* NaLiHg2Te2 (P-3m1): revTPSS density of states within about 0.2 eV of the Fermi level 0.423 states/eV per atom
* TiV2NbO8 (Cmm2), under uniaxial strain of -1% in the [001] direction: GGA-PBE net magnetic moment 0.25 μB per atom
* Si2GeSn (R3m): r²SCAN volume 24.2 Å³ per atom
* GaAlAsSb (P3m1): GGA-PBEsol volume 25.7 Å³ per atom
* Ta2O5 (tantalum pentoxide) (Cmmm), under uniaxial strain of -2% in the [010] direction: GGA-PBE volume 14.0 Å³ per atom [measured: unstrained Ta2O5 (Pmmm): volume 12.73 Å³/atom (diffraction)]
* Sn2NbMo2S10 (P-3m1): r²SCAN density of states within about 0.4 eV of the Fermi level 0.386 states/eV per atom
* Sc4InN5 (Immm), +1.6% biaxial (010) strain at constant perpendicular cell length: GGA-PBE hole mass (harmonic mean over directions) 0.434 m_e, energy relative to the unstrained cell 7.721 meV/atom, mean in-plane stress, positive in tension 6.516 GPa
* KTiHf2O6 (C2/m): GGA-PBE largest spin moment on one atom 0.617 μB
* RbCuSe (F-43m): SevenNet-l3i5 (machine-learned potential) lowest optical phonon at the zone centre (negative if imaginary) -61.55 cm⁻¹
* Li2PtCd (F-43m): PET-OMAD-S (machine-learned potential) bulk modulus 74 GPa
* InSe (indium monoselenide) (I4/mcm): PET-OMAD-S (machine-learned potential) lowest optical phonon at the zone centre (negative if imaginary) -32.00 cm⁻¹
* Sn5Pb7Si4 (P3m1): SCAN (remark: doubtful: it includes the strain energy of another functional's geometry) formation energy 0.29 eV per atom
* BN (boron nitride), 2D form: PBEsol+D3(BJ) electron affinity 1.49 eV
* HfZrCrN3 (P3m1): MACE-MPA-0 (machine-learned potential) shear modulus (Hill average) 112.1 GPa, Young's modulus (Hill average) 289.6 GPa, elastic constant C11 396.8 GPa, elastic constant C12 164.1 GPa, elastic constant C13 152.6 GPa, elastic constant C33 354.4 GPa
* sulvanite copper niobium sulfide: LDA (VWN) hole mass (harmonic mean over directions) 0.740 m_e
* BiTe (bismuth monotelluride) (P-3m1): PBE+D3(BJ) volume 33.7 Å³ per atom [measured: volume 33.89 Å³/atom (diffraction)]
* Ba3HfTi2O9 (Amm2): GGA-PBEsol lattice constant a 4.058 Å, lattice constant b 17.12 Å, lattice constant c 5.711 Å, density 6.946 g/cm³, mean distance to the nearest neighbour 2.139 Å
* ScInSi2O7 (C2): GGA-PBE (remark: doubtful: it includes the strain energy of another functional's geometry) formation energy -2.62 eV per atom
* Ta3Nb4N7 (C2/m), under an applied pressure of 1.5 GPa: PET-OMAD-S (machine-learned potential) volume 10.5 Å³ per atom
* vacancy-ordered double perovskite cesium hexachloroplumbate(IV), under uniaxial strain of +0.75% in the [111] direction: MACE-MPA-0 (machine-learned potential) energy relative to the unstrained cell 0.073 meV/atom, uniaxial stress, positive in tension 0.087 GPa
* Ge3As5 (R3m), under an applied pressure of 1 GPa: MACE-MPA-0 (machine-learned potential) volume 21.8 Å³ per atom
* CuPt-ordered InGaP2 (R3m): LDA mean electron effective mass 0.08 electron masses [measured: InGaP2 (partially ordered, R3m): electron mass 0.08 m_e (film, from linear shift of interface free-electron to acceptor line in GaAs/InGaP2 heterostructure, magneto-photoluminescence)]
* Gd2O2Se (gadolinium oxyselenide) (I4/mmm): GGA-PBEsol (remark: without LO-TO splitting) highest zone-center phonon frequency 523 cm⁻¹
* Lu2GaAlO6 (Cm): SevenNet-0 (machine-learned potential) volume 12.1 Å³ per atom